crystal, space group, case, theory, remark, result, observed
Fe3Co5, Pmmm, -, DFT-PBEsol, -, density of states within about 0.2 eV of the Fermi level 0.997 states/eV per atom; spin polarisation near the Fermi level -70.73 %; largest spin moment on one atom 2.660 μB, -
Ba2MnMoO6, Fm-3m, -, PBEsol+DMFT, -, largest lasting moment of a d shell in the paramagnet 4.681 μB; largest instantaneous moment of a d shell 4.713 μB, -
Ti3Ru, P4/mmm, -, vdW-DF, doubtful: it includes the strain energy of another functional's geometry, energy relative to the Immm structure 42.59 meV/atom, -
BaSrAl2F10, Imm2, -, hybrid DFT (HSE06), -, volume 15.5 Å³/atom, -
C6H6BFO2, P2_1/c, "(010) biaxial strain, ε = +2%", rVV10, -, volume 9.7 Å³/atom, "unstrained C6H6BFO2 (P21/c): volume = 10.13 Å³/atom (294 K, diffraction)"
Ge7SiC8, R3m, -, r2SCAN+rVV10, -, lattice constant a 2.978 Å; lattice constant c 76.86 Å; density 5.338 g/cm³; mean distance to the nearest neighbour 1.913 Å; shortest distance from Ge to its first shell of neighbours 1.882 Å; longest distance from Ge to its first shell of neighbours 2.978 Å, -
Sr2SnPbO6, C2/m, -, DFT (r2SCAN), -, density 7.027 g/cm³; mean distance to the nearest neighbour 2.161 Å; lattice constant a 10.08 Å; lattice constant b 5.829 Å; lattice constant c 5.891 Å; β of the conventional cell 125.4 °, -
Cr3B4, Immm, -, DFT (r2SCAN), -, volume 7.9 Å³/atom, volume = 8.20 Å³/atom (diffraction)
Pb2MgSe3, Immm, -, DD-r2SCANH, -, computed band gap 1.14 eV, -
PdAu4, Immm, -, r2SCAN+rVV10, -, volume 16.7 Å³/atom, -
Cs2MnF5, P4/mmm, "(001) biaxial strain, ε = +1%", DFT-PBEsol, not the ground state, lattice constant a 6.346 Å; lattice constant c 4.253 Å; density 4.030 g/cm³; mean distance to the nearest neighbour 2.209 Å; shortest distance from Mn to its first shell of neighbours 1.864 Å; longest distance from Mn to its first shell of neighbours 1.864 Å, "unstrained Cs2MnF5 (P4/mmm): a = 6.42, c = 4.229 Å (298 K, X-ray diffraction)"
PbHg2ZnTe4, R3m, -, hybrid DFT (HSE06), -, computed smallest direct gap 0.841 eV, -